Ir₇Ge₃Si (P-6m2) by HSE06 -> volume 15 Å³/atom
Al8P7As (Fmm2) by PET-OMAD-S+D3(BJ) (machine-learned potential) -> volume 20 Å³/atom
Cd₅Zn₃Se₆Te₂ (R3m) by Stillinger-Weber (force field) -> volume 27 Å³/atom
Hg₃Zn₅S₆Te₂ (P3m1) by MACE-MPA-0 (machine-learned potential) -> volume 25 Å³/atom
Ti (R-3m) by MEAM (force field) -> volume 18 Å³/atom [experiment: Ti (P63/mmc): volume = 17.64 Å³/atom (diffraction)]
AgCd₂AlS₄ (silver cadmium aluminum sulfide) (Ama2) by r²SCAN -> volume 23 Å³/atom
InGa6P4Sb3 (Cm) by PET-OMat-S (machine-learned potential) -> volume 25 Å³/atom
intermetallic RuCo₄Al₅ (Cmmm), -0.8% (001) biaxial strain by MACE-MPA-0 (machine-learned potential) -> volume 12 Å³/atom
ScCoTiSi₂ (scandium cobalt titanium silicide) (C2/m), +3% (100) biaxial strain by r²SCAN -> volume 15 Å³/atom
NbCoNi₂Si₅ (niobium cobalt nickel silicide) (Imm2) by GFN1-xTB (tight binding) -> volume 15 Å³/atom
Pt4CuZn3 (I4/mmm) by GGA-PBEsol -> volume 14 Å³/atom
GdY₃Cu₂O₈ (gadolinium yttrium copper oxide) (Amm2), uniaxial [010] strain of -1% by CHGNet 0.3.0 (machine-learned potential) -> volume 13 Å³/atom
PbTe (lead telluride) (Cmcm) by LDA -> volume 33 Å³/atom [experiment: PbTe (Fm-3m): volume = 29.18 Å³/atom (diffraction)]
VCrFe4Pt18 (I4/mmm), -2.4% biaxial strain in the (001) plane by PET-OMat-S (machine-learned potential) (remark: not the ground state) -> volume 15 Å³/atom
C₁₈H₁₂N₂Te₂ (C2) by r2SCAN+D3(BJ) -> volume 11 Å³/atom
Al₂B₄As₃PSb₂ (Cm), uniaxial [010] strain of -1.5% by PET-OMat-S (machine-learned potential) -> volume 18 Å³/atom
InTe (Fm-3m) by r²SCAN -> volume 30 Å³/atom [experiment: volume = 29.22 Å³/atom (diffraction)]
intermetallic Co₅Mo₃ (P4/mmm) by PET-OMat-S (machine-learned potential) -> volume 13 Å³/atom
PbSnSeTe (P4mm) by PET-OMat-S (machine-learned potential) -> volume 32 Å³/atom
LaSc₆AlN₈ (lanthanum scandium aluminum nitride) (C2/m) by r²SCAN -> volume 12 Å³/atom
intermetallic PtZn (Pmmn) by r²SCAN -> volume 15 Å³/atom [experiment: PtZn (P4/mmm): volume = 14.40 Å³/atom (diffraction)]
beta-HgS (F-43m), -0.75% biaxial strain in the (001) plane by GGA-PBEsol -> volume 25 Å³/atom [experiment: unstrained HgS (F-43m): volume = 25.05 Å³/atom (diffraction)]
TiVB₂ (titanium vanadium boride) (Amm2) by GGA-PBEsol -> volume 10 Å³/atom
BaSeCl (Immm) by GGA-PBEsol -> volume 33 Å³/atom